{"compound": "Cs4PBr", "space_group": "R-3m", "system": "(11-20)-oriented surface, 12.5 Å film", "method": "DFT-r2SCAN", "remark": "doubtful: it includes the strain energy of another functional's geometry", "surface energy [J/m²]": 0.14}
{"compound": "rock-salt magnesium selenide", "method": "PBEsol+D3(BJ)", "calculated band gap [eV]": 1.72, "observed": "MgSe (zinc blende, F-43m): band gap 4.05 eV (300 K)"}
{"compound": "spinel cadmium aluminate", "method": "DFT-PBEsol", "formation energy [eV per atom]": -2.49, "observed": "formation enthalpy -1917 kJ/mol (298 K, Kubaschewski's thermochemical tables)"}
{"compound": "Ba3ZrSnO7", "space_group": "I4mm", "system": "neutral missing O atom (next to 1 Sn and 1 Zr), 24-atom cell", "method": "DFT-PBE", "mean outward shift of the defect site's first shell of neighbours [Å]": -0.028, "largest shift of a host atom [Å]": 0.184}
{"compound": "Si7C", "space_group": "Cm", "system": "neutral missing Si atom (site 3 of 7), 32-atom cell", "method": "DFT-PBEsol", "density of states within about 0.4 eV of the Fermi level [states/eV per atom]": 0.200}
{"compound": "spinel cadmium indate", "space_group": "Fd-3m", "method": "DFT-PBE", "remark": "doubtful", "hole mass (harmonic mean over directions) [m_e]": 3.443}
{"compound": "Fe2InSb", "space_group": "P21", "method": "DFT-PBEsol", "density of states within about 0.2 eV of the Fermi level [states/eV per atom]": 1.070, "spin polarisation near the Fermi level [%]": -55.09, "largest spin moment on one atom [μB]": 1.802}
{"compound": "SiGe3", "space_group": "P-6m2", "system": "neutral Ge vacancy (site 3 of 3), 32-atom cell", "method": "DFT-PBEsol", "mean outward shift of the defect site's first shell of neighbours [Å]": -0.323, "largest shift of a host atom [Å]": 0.351}
{"compound": "Co3Ni2", "space_group": "C2/m", "method": "WC", "density of states within about 0.2 eV of the Fermi level [states/eV per atom]": 0.970, "spin polarisation near the Fermi level [%]": -66.92, "largest spin moment on one atom [μB]": 1.684}
{"compound": "Na4SeS5", "space_group": "Cm", "method": "PET-OMat-S+D3(BJ) (machine-learned potential)", "shear modulus (Hill average) [GPa]": 12.49, "Young's modulus (Hill average) [GPa]": 32.96, "highest zone-centre vibration of the computed cell [cm⁻¹]": 426.6, "energy of mixing from Na2S3 and Na2Se3 in the Cmc21 structure [meV/atom]": -1.298, "Poisson's ratio (Hill average)": 0.319, "longitudinal speed of sound in a polycrystal [km/s]": 4.200}
{"compound": "zinc-blende gallium phosphide", "method": "PET-MAD-S 1.6 (machine-learned potential)", "formation energy [eV per atom]": -0.52, "observed": "formation enthalpy -100 kJ/mol (298 K, thermochemical tables)"}
{"compound": "Li5Mg", "space_group": "P-6m2", "system": "(11-20) surface, 6.1 Å film", "method": "DFT-PBEsol", "mean distance to the nearest neighbour [Å]": 2.962, "distance between the film's outermost nuclei [Å]": 4.928, "shortest distance between two atoms [Å]": 2.900}
{"compound": "SnGe2SeTe2", "space_group": "Cm", "system": "substitutional Bi on the Te site (site 1 of 2), 1 in 8", "method": "DFT-r2SCAN", "substitution energy [eV]": 0.97}
{"compound": "wurtzite magnesium telluride", "system": "neutral missing Mg atom, 36-atom cell, Mg-rich", "method": "DFT-PBE", "formation energy [eV]": 3.97}
{"compound": "HfTi2N3", "space_group": "P-3m1", "method": "PET-MAD-S 1.6 (machine-learned potential)", "formation energy [eV per atom]": -1.94}
{"compound": "In3GaSe4", "space_group": "I-42m", "method": "DFT-PBEsol", "volume [Å³ per atom]": 25.5}
{"compound": "Mg6S3SeTe2", "space_group": "Pmm2", "method": "DFT-PBEsol", "lattice constant a [Å]": 4.248, "lattice constant b [Å]": 4.249, "lattice constant c [Å]": 17.52}
{"compound": "Ti2HfCN2", "space_group": "I4/mmm", "system": "(110)-oriented surface, 6.6 Å film", "method": "DFT-r2SCAN", "remark": "doubtful: it includes the strain energy of another functional's geometry", "surface energy [J/m²]": 1.42}
{"compound": "Y3Au2", "system": "thin film exposing the (100) face, about 8 Å thick", "method": "DFT-r2SCAN", "work function [eV]": 3.46}
{"compound": "Th2Se3S3", "space_group": "Pm", "method": "HSEsol", "calculated band gap [eV]": 2.53}
{"compound": "Cs2Se3", "space_group": "Cmc21", "method": "MACE-MPA-0 (machine-learned potential)", "formation energy [eV per atom]": -0.85}
{"compound": "tantalum iridium telluride", "system": "nanosheet", "method": "DFT-PBE", "ionization potential [eV]": 4.44}
{"compound": "TiGe2O6", "space_group": "C2", "system": "(001)-oriented surface, 17.3 Å film", "method": "DFT-r2SCAN", "ionization potential [eV]": 8.59}
{"compound": "NbMoS2Se2", "space_group": "P-6m2", "method": "rev-vdW-DF2", "density of states within about 0.4 eV of the Fermi level [states/eV per atom]": 0.489}